First-principles data

GGA-PBEsol run on La2OTe2 in Ibam, orthorhombic finished: formation energy from the elements = -2.3 eV atom⁻¹
r2SCAN meta-GGA run on Be4ThN4 in I422, tetragonal finished: formation energy from the elements = -1.1 eV atom⁻¹
r²SCAN+rVV10 run on InBS3 in R-3 finished: formation energy from the elements = -0.5 eV atom⁻¹
r2SCAN meta-GGA run on CuMgBeAlS4 in Pc, monoclinic finished: formation energy from the elements = -1.2 eV atom⁻¹
r2SCAN meta-GGA run on HfFeSi in P-62m, hexagonal finished: formation energy from the elements = -0.7 eV atom⁻¹
r²SCAN+D4 run on germanium disulfide in P-3c1, trigonal finished: formation energy from the elements = -0.3 eV atom⁻¹; vs observed: GeS2 (P21/c): formation enthalpy -125 kJ/mol (at 298 K, by fluorine bomb calorimetry)
r2SCAN meta-GGA run on Ta3Hg2C2 in P-3m1, trigonal finished: formation energy from the elements = -0.4 eV atom⁻¹
r²SCANh run on Ga31BiAs8P24 in R3m, rhombohedral finished: formation energy from the elements = -0.5 eV atom⁻¹
HSE06 hybrid DFT run on Ga2SnO4 in Ama2, orthorhombic finished: formation energy from the elements = -1.7 eV atom⁻¹
r2SCAN meta-GGA run on Li2PuGe2 in I4/mmm, tetragonal finished: formation energy from the elements = -0.5 eV atom⁻¹
HSE06 hybrid DFT run on inverse spinel Mg2TiO4 in Imma finished: formation energy from the elements = -3.0 eV atom⁻¹; vs observed: Mg2TiO4 (Fd-3m): formation enthalpy -2164 kJ/mol (298 K)
r2SCAN meta-GGA run on LiCuCdGeS4 in Pc, monoclinic finished: formation energy from the elements = -0.8 eV atom⁻¹